Computed values

- Mn₂CoAl (F-43m, no. 216), +1% strain along [001], no Poisson relaxation: HSE06 hybrid DFT largest spin moment on one atom 3.757 μB, energy relative to the unstrained cell 0.691 meV/atom, uniaxial stress, positive in tension 1.849 GPa
- FrCs₃Pt₂H₄ (Amm2, no. 38): MS2 energy of mixing from Fr2PtH2 and Cs2PtH2 in the I4/mmm structure 0.070 meV/atom
- indium(II) selenide (InSe) (C2/m, no. 12), -0.75% (100) biaxial strain: rVV10 (remark: doubtful: it relaxed to a cell whose proportions differ from the given one's by over 8%) volume 27.6 Å³/atom
- AgGaS2 (R-3m): r2SCAN meta-GGA (remark: without LO-TO splitting) highest zone-center phonon frequency 402 cm-1; vs measured: AgGaS2 (I-42d): highest zone-centre phonon = 368.3 cm⁻¹ (E(TO) mode)
- VNi₃ (Fmmm, no. 69): r2SCAN meta-GGA volume 10.9 Å³/atom; vs measured: VNi3 (I4/mmm): volume = 11.31 Å³/atom (diffraction)
- hafnium(IV) sulfide (HfS₂) (R-3m, no. 166), -1% axial strain in the [0001] direction: evGW0@PBEsol (remark: doubtful: the step to a band edge, which was taken from another method's bands, may not hold here) calculated band gap 2.00 eV; vs measured: unstrained HfS2 (P-3m1): band gap = 1.96 eV
- ordered BaHf₀.₅Zr₀.₅SiO₅ (P-1, no. 2): vdW-DF volume 14.5 Å³/atom
- Y₂RuAl (P4/mmm, no. 123): r2SCAN meta-GGA resistivity times mean free path, ρλ (in the basal plane) 15.67 10⁻¹⁶ Ω m², resistivity times mean free path, ρλ (along c) 14.21 10⁻¹⁶ Ω m²
- CaCdZn3Se5 (Imm2): MACE-MPA-0 (machine-learned potential) formation energy -0.88 eV/atom
- GaB2NSb2 (P3m1): GGA-PBEsol bulk modulus 103 GPa
- Au₂InScSe₃S (P1, no. 1): GGA-PBEsol (remark: doubtful) mean electron effective mass 0.48 m_e
- Zr₃Ir₂CuAl₃ (P-62m, no. 189): TM volume 16.8 Å³/atom
- alpha-quartz silicon(IV) oxide: DFT-LDA volume 12.2 Å³/atom; vs measured: volume = 12.54 Å³/atom (diffraction)
- Ag2AsS3 (Imm2), -3% biaxial strain in the (100) plane: HSE06 hybrid DFT (remark: doubtful: it relaxed to a cell whose proportions differ from the given one's by over 8%) density of states within about 0.2 eV of the Fermi level 0.100 states/eV per atom, energy relative to the unstrained cell 11.21 meV/atom, mean in-plane stress, positive in tension -2.612 GPa
- RuPdP (F-43m, no. 216): PET-OMAD-S (machine-learned potential) volume 14.1 Å³/atom
- Ta₃Pd (Pm-3n, no. 223): MACE-MPA-0 (machine-learned potential) (remark: without LO-TO splitting) highest zone-center phonon frequency 123 cm-1